Calculated properties

* Pb2HfSnO6 (space group #123): MGGAC calculated minimum direct band gap 3.009 eV
* C6H2Br2N2O (space group #19): GW (G0W0 from PBEsol) calculated minimum direct band gap 4.159 eV
* CdZn3Se2Te2 (space group #25): r2SCANh calculated minimum direct band gap 1.836 eV
* CSe2 (space group Pnma): HSE06+D3 calculated minimum direct band gap 3.426 eV
* Sr2Al2Te5 (space group #164), on the lattice of Ca2Al2Te5: r2SCAN+D3(BJ) calculated minimum direct band gap 0.803 eV
* COSe (space group #160), at 4 GPa: rev-vdW-DF2 calculated minimum direct band gap 3.297 eV
* NaHgSe (space group C2/m): WC calculated minimum direct band gap 1.195 eV
* ZnGaF5 (space group #71): HSE06 calculated minimum direct band gap 6.723 eV
* ordered Cd0.75Hg0.25S (space group #25): HSE06 calculated minimum direct band gap 1.620 eV, harmonic mean of the directional hole effective masses 0.326 m_e
* MgZn5Se6 (space group #189): vdW-DF-cx (remark: doubtful: the gap is so narrow that the bands may be crossed or inverted) calculated minimum direct band gap 0.137 eV
* Pb6SSe4Te (space group #156), +2.4% biaxial strain in the (0001) plane, other dimensions held: PBEsol calculated minimum direct band gap 0.401 eV
* C2H6Hg (space group #14): evGW0@r2SCAN calculated minimum direct band gap 6.533 eV
* HgInTeI (space group #156): HSE06+D3 calculated minimum direct band gap 1.413 eV, harmonic mean of the directional hole effective masses 0.349 m_e
* Sr2CaSe3 (space group #63), +1.12% shear strain between [001] and [010]: HSEsol calculated minimum direct band gap 2.638 eV
* Ag3PO4 (space group #121): r2SCAN calculated minimum direct band gap 1.061 eV
* okayamalite (Ca2B2SiO7), -1% uniaxial strain along [100]: HSE06 calculated minimum direct band gap 7.875 eV
* gamma-InSe (space group #160), -1.2% biaxial strain in the (10-10) plane: GW (G0W0 from r2SCAN) calculated minimum direct band gap 1.377 eV [experimental value: unstrained InSe (rhombohedral, R3m): smallest direct gap 1.35 eV]
* CaMgSi2P4 (space group #82): HSE06 calculated minimum direct band gap 2.018 eV, harmonic mean of the directional hole effective masses 0.463 m_e
* ordered In0.5Ga0.5Te (space group #156): HSE06+D3 calculated minimum direct band gap 0.981 eV, Voigt–Reuss–Hill shear modulus 11.71 GPa, VRH Young's modulus 14.04 GPa, stiffness matrix element C11 33.97 GPa, stiffness matrix element C12 -12.64 GPa, stiffness matrix element C13 -8.09 GPa
* C12H18Cd2Cl4N6Te2 (space group P-1): HSE06+D3 calculated minimum direct band gap 2.827 eV
* rhombohedral As2Te3: HSE06+D3 calculated minimum direct band gap 0.417 eV [experimental value: As2Te3 (alpha, monoclinic, C2/m): band gap 0.46 eV]
* C7H4Cl2O (space group P21): HSE06+D3 calculated minimum direct band gap 3.846 eV
* ordered Sn0.125Si0.875C (space group #160): LDA calculated minimum direct band gap 2.366 eV
* KGaPbS4 (space group I-4): DD-r2SCANH calculated minimum direct band gap 3.075 eV
* ordered MoSe0.75Te1.25 (space group #8): HSE06 calculated minimum direct band gap 1.330 eV
* Ba2SrUO6 (space group #148): HSE06 calculated minimum direct band gap 4.217 eV
* Cd2AlBiO6 (space group #146): GW (G0W0 from r2SCAN) calculated minimum direct band gap 1.981 eV
* Ga2InP3 (space group #156): HSE06@PBE calculated minimum direct band gap 1.674 eV
* HfSn2PtS8 (space group P3m1): LDA calculated minimum direct band gap 1.234 eV
* Rb2CdGeSe4 (space group #82): evGW0@r2SCAN calculated minimum direct band gap 3.203 eV, median ħω of optical transitions 6.944 eV
* Sr2GaSe4 (space group P21/c): rev-vdW-DF2 calculated minimum direct band gap 0.845 eV
* Ca3In2O6 (space group #139): r2SCAN calculated minimum direct band gap 2.471 eV